When BaCu3O4 (Cmmm) is measured, the volume is 14.97 Å³/atom (diffraction). With SevenNet-l3i5 (machine-learned potential), we obtain for BaCu3O4 (space group Cmmm) a volume of 15.5 Å³ per atom.
Calculations on Hf$_2$ZrTiS$_8$ (space group P2/m) (strained +3.38% in shear between [010] and [001]) with PET-OMAD-S+D3(BJ) (machine-learned potential) yield an energy relative to the unstrained cell of 1.447 meV/atom and a shear stress of 0.695 GPa.
As measured, Li2GeO3 (Cmc21) has an optical gap of 6.0 eV. With HSE06@PBE, we obtain for lithium metagermanate (space group Cmc2$_1$) a computed band gap of 5.57 eV.
With DFT (PBEsol), we obtain for HfZr3O8 (space group Cmmm) a mean electron effective mass of 0.78 electron masses.
Calculations on In$_4$AlP$_4$As (space group Imm2) with SCAN yield a hole mass (harmonic mean over directions) of 0.189 m_e.
With HSE06@PBE, we obtain for an ultrathin sheet of stannous selenide an ionization potential of 4.30 eV.
With PW91, we obtain for Pb$_2$HfTiO$_6$ (space group Fm-3m) a hole mass (harmonic mean over directions) of 0.460 m_e.
Calculations on PbHgSeTe (space group P4/mmm) (at 2 GPa) with DFT (PBEsol) yield a lattice constant a of 4.319 Å, a lattice constant c of 5.849 Å, a density of 9.350 g/cm³, a mean distance to the nearest neighbour of 2.924 Å, a shortest distance from Hg to its first shell of neighbours of 2.924 Å and a longest distance from Hg to its first shell of neighbours of 3.054 Å.